Calculated properties

InGa$_2$B$_2$Bi$_5$ (R3m), +3.6% biaxial strain in (0001), no Poisson relaxation by DFT (r2SCAN) (remark: doubtful) -> strain energy 22.47 meV atom⁻¹
intermetallic W$_4$Ag (I4/m) by DFT (r2SCAN) -> K$_0$ 262 GPa
intermetallic Ti$_2$VAu (Ama2) by DFT (r2SCAN) -> ΔE$_f$ -0.3 eV atom⁻¹
Cd3Zn3S2Te4 (Pm) by PET-OMat-S+D3(BJ) (machine-learned potential) -> atomic volume 28 Å³ per atom
intermetallic Fe$_9$Al$_8$In$_4$ (P1), (100) in-plane biaxial strain of +1.5% by DFT (PBEsol) -> a 6.267 Å, b lattice parameter 6.586 Å, c 8.056 Å, crystallographic density D$_x$ 6.394 g/cc, mean NN distance 2.480 Å, minimum first-shell distance around In 2.552 Å
B$_8$P$_6$SbAs (Amm2), uniaxially strained by -1.2% along [001] by hybrid DFT (HSE06) -> calculated E$_g$ (direct) 1.773 eV, harmonic average of the effective mass of holes over crystal directions 0.278 mₑ, strain energy 1.732 meV atom⁻¹, applied uniaxial stress (σ > 0 for tension) -3.621 GPa
intermetallic BaIrGa$_2$ (Cmmm) by BEEF-vdW (remark: doubtful: it includes the strain energy of another functional's geometry) -> total energy with respect to the Cmcm structure 68.29 meV atom⁻¹
iron silicide (Fe$_5$Si) (P$\bar{3}$m1) by DFT (LDA) -> magnetic moment 1.6 Bohr magnetons per atom
SrPbCuO$_2$F$_2$ (Cmcm) by hybrid DFT (HSE06) -> calculated E$_{gap}$ 0.0 eV
ZrSnSe2Te2 (P-3m1), +1.5% biaxial strain in the (0001) plane by DFT (LDA) -> density of states N(E) averaged over approximately E$_F$ ± 0.2 eV 0.304 states/eV per atom
FeCo3Al2 (P4/mmm), +1% uniaxial strain along [001], other dimensions held by PBEsol+SOC -> calculated E$_{gap}$ 0.0 eV
C$_{10}$H$_{14}$N$_4$NiO$_{10}$ (P$\bar{1}$) by rVV10 (remark: doubtful) -> harmonic average of the effective mass of holes over crystal directions 6.733 mₑ
Mg2Pb (Fm-3m) by DFT (r2SCAN) -> atomic volume 26 Å³ per atom [experiment: volume = 26.62 Å³/atom (diffraction)]
manganese cobalt silicide (Mn$_2$CoSi) (F$\bar{4}$3m) by RPA@PBEsol (remark: doubtful: it includes the strain energy of another functional's geometry) -> ΔE$_f$ -0.3 eV atom⁻¹
chromium manganese telluride (CrMn$_3$Te$_8$) (R$\bar{3}$m) by r²SCAN+rVV10 -> magnetic moment 1.0 Bohr magnetons per atom
SnAs$_2$Se$_2$Te$_2$ (I$\bar{4}$m2) by PET-OMat-S (machine-learned potential) -> ΔE$_f$ 0.0 eV atom⁻¹